Calculated properties

crystal & symmetry & case & functional & result & observed \\
\hline
ordered Ga0.5Al0.5N & Pna2_1, orthorhombic & - & PBEsol & D_calc 4.745 g/cc; nearest-neighbor distance averaged over all atoms 1.904 Å; lattice parameter a 5.449 Å; lattice parameter b 6.286 Å; lattice parameter c 5.096 Å; shortest interatomic distance involving Ga 1.947 Å & - \\
magnesium oxide (MgO) & F-43m, cubic & - & r2SCAN & D_calc 2.827 g/cc; nearest-neighbor distance averaged over all atoms 1.974 Å; lattice parameter a 4.558 Å; shortest interatomic distance involving Mg 1.974 Å & MgO (periclase, Fm-3m): density = 3.6 g/cm³ (298 K) \\
Ge2NbSbTe5 & P3m1, trigonal & - & rev-vdW-DF2 & D_calc 6.548 g/cc; nearest-neighbor distance averaged over all atoms 2.851 Å; lattice parameter a 3.968 Å; lattice parameter c 18.56 Å; mean distance between the niobium site and the 6 closest atoms 2.859 Å & - \\
tantalum molybdenum sulfide (TaMoS4) & P-6m2, hexagonal & - & PBE+D3(BJ) & D_calc 6.217 g/cc; nearest-neighbor distance averaged over all atoms 2.433 Å; lattice parameter a 3.227 Å; lattice parameter c 12.00 Å; mean distance between the tantalum site and the 6 closest atoms 2.450 Å & - \\
Cl & Cmce & at 2 GPa & PBE+D3(BJ) & D_calc 2.386 g/cc; nearest-neighbor distance averaged over all atoms 2.253 Å; mean distance between the chlorine site and the 3 closest atoms 2.654 Å & Cl2 (solid, Cmce) at ambient pressure: density = 2.09 g/cm³ (113 K, macroscopic) \\
BiCl3 & Pm-3m & +2% biaxial strain in the (001) plane & PBEsol & D_calc 3.256 g/cc; nearest-neighbor distance averaged over all atoms 2.709 Å; shortest Cl–neighbor distance in the first coordination shell 2.679 Å; longest Cl bond length in the first coordination shell 2.739 Å; strain perpendicular to the (001) plane -0.240 % & unstrained BiCl3 (phase not stated): density = 4.75 g/cm³ (298 K) \\
Ti-Mo compound TiMo & Cmmm, orthorhombic & - & PBEsol & D_calc 7.754 g/cc; nearest-neighbor distance averaged over all atoms 2.641 Å; lattice parameter a 3.134 Å; lattice parameter b 4.623 Å; lattice parameter c 4.252 Å; mean distance between the titanium site and the 8 closest atoms 2.717 Å & - \\
L10 NiPt & - & - & PBEsol & D_calc 16.42 g/cc; nearest-neighbor distance averaged over all atoms 2.603 Å; lattice parameter a 2.683 Å; lattice parameter c 3.565 Å; shortest interatomic distance involving Pt 2.603 Å & - \\
Al-Ni compound AlNi & C2/m, monoclinic & - & PBE & D_calc 5.760 g/cc; nearest-neighbor distance averaged over all atoms 2.468 Å; lattice parameter a 8.794 Å; lattice parameter b 2.869 Å; lattice parameter c 4.098 Å; conventional unit cell angle β 107.1 degrees & AlNi (Pm-3m): density = 5.86 g/cm³ \\
sodium indium tungsten oxide (NaInW2O8) & P2/c, monoclinic & P2/c order with 100% unlike pairs & LDA & D_calc 7.441 g/cc; nearest-neighbor distance averaged over all atoms 1.894 Å; lattice parameter a 5.014 Å; lattice parameter b 5.813 Å; lattice parameter c 10.84 Å; conventional unit cell angle β 116.4 degrees & NaInW2O8 (P2/c): density = 7.14 g/cm³ (X-ray density, X-ray diffraction), a = 10.08, b = 5.81, c = 5.03 Å (X-ray diffraction, on the paper's own axes) \\
lead silicide (PbSi) & F-43m, cubic & - & PBE & D_calc 6.294 g/cc; nearest-neighbor distance averaged over all atoms 2.722 Å; lattice parameter a 6.285 Å; mean distance between the silicon site and the 4 closest atoms 2.722 Å & - \\
tantalum vanadium carbide (TaVC2) & P-6m2, hexagonal & - & PBE & D_calc 10.45 g/cc; nearest-neighbor distance averaged over all atoms 2.141 Å; lattice parameter a 3.041 Å; lattice parameter c 5.078 Å; mean distance between the vanadium site and the 6 closest atoms 2.115 Å & - \\